DFT results

compound, symmetry, case, theory, remark, result, experiment
ZnTe, F-43m, "(110) surface, 8.6 Å film", DFT-HSE06, -, calculated band gap 2.7 eV, "bulk ZnTe (cubic, F-43m): band gap 2.28 eV (300 K, direct)"
Ga2AlAsSb2, P3m1, "Sn substituting for Al, 1 in 4", DFT-PBEsol, doubtful, substitution energy 0.8 eV, -
MgCdSe2, "P3m1, No. 156", -, PBE+D3(BJ), doubtful: it includes the strain energy of another functional's geometry, formation energy -0.9 eV/atom, -
TiNiAl2, "I4/mmm, No. 139", "(1 0 0) surface plane, film thickness 4.3 Å", DFT-PBE, -, mean distance to the nearest neighbour 2.572 Å; distance between the film's outermost nuclei 2.688 Å; shortest distance between two atoms 2.507 Å, -
MgZnNi4O8, I-4, -, DFT (LDA), doubtful, formation energy -1.5 eV/atom, -
ZrSnSSe3, "Cm, No. 8", "two-dimensional structure, 1-layer-thick film", PBE+D3(BJ), -, cleavage energy 0.4 J/m2, -
NiAg, "P-6m2, No. 187", "(11-20) surface plane, film thickness 8.1 Å", DFT-r2SCAN, -, work function 4.2 eV, -
Nb2AsP, Cm, "(010) surface, 8.5 Å film", DFT (LDA), -, work function 4.4 eV, -
Pb5Sb, "R32, No. 155", "(10-10) surface plane, film thickness 6.9 Å", DFT-PBEsol, doubtful, density of states within about 0.2 eV of the Fermi level 0.359 states/eV per atom, -
In2SbP, "P3m1, No. 156", -, r2SCAN+rVV10, -, calculated band gap 0.0 eV, -
ZrVP, Pnma, -, DFT-PBEsol, -, volume 15 Å³/atom, volume 15.39 Å³/atom (diffraction)
MnFeCo2, P4mm, -, DFT-PBEsol, doubtful, lowest optical phonon at the zone centre (negative if imaginary) 162.3 cm⁻¹, -
TlAlPAs, "P3m1, No. 156", "(11-20) surface plane, film thickness 4.1 Å", PBE0@PBE, -, electron affinity 3.3 eV, -
Ir2P, Fm-3m, "C substituting for P, 1 in 8", DFT-PBEsol, doubtful: it includes the strain energy of another functional's geometry, substitution energy 4.3 eV, -
FeNiCl4, "C2/m, No. 12", -, rev-vdW-DF2, -, volume 20 Å³/atom, -
CaAl2C2, "P2/m, No. 10", -, DFT-PBE, -, volume 15 Å³/atom, -